Crystal, Space group, System, lab value, Method, Remark, Result
NbW5, C2/m, -, -, PBEsol+DMFT, -, largest lasting moment of a d shell in the paramagnet 0.000 μB; largest instantaneous moment of a d shell 1.699 μB; mass enhancement of the quasiparticles 1.014
C5FeO5, C2/c, under 8 GPa, C5FeO5 (C2/c) at ambient pressure: volume 16.01 Å³/atom (diffraction), r2SCAN+D3(BJ), -, volume 11 Å³/atom
Zn3Al3Si2TaO14, P321, -, -, MACE-MPA-0 (machine-learned potential), -, volume 11 Å³/atom
Mo2NbW5, Cmmm, on the lattice of Ta2NbW5, -, r2SCAN+SOC, -, density of states within about 0.4 eV of the Fermi level 0.428 states/eV per atom
MgPb3Sn2S6, P3m1, -, -, PET-OMat-S (machine-learned potential), -, elastic constant C44 40.73 GPa; Poisson's ratio (Hill average) 0.294; longitudinal speed of sound in a polycrystal 3.845 km/s; transverse speed of sound in a polycrystal 2.077 km/s; elastic Debye temperature 236.8 K
Ti3VSiC2, Cmcm, -, -, DFT-PBEsol, without LO-TO splitting, highest zone-center phonon frequency 650 cm-1
ordered W0.25Mo0.75S1.5Se0.5, Imm2, under 2 GPa, -, optB88-vdW, -, mean electron effective mass 0.66 m_e
NaAgCrO4, I-4, -, -, PET-MAD-S 1.6 (machine-learned potential), -, bulk modulus 37 GPa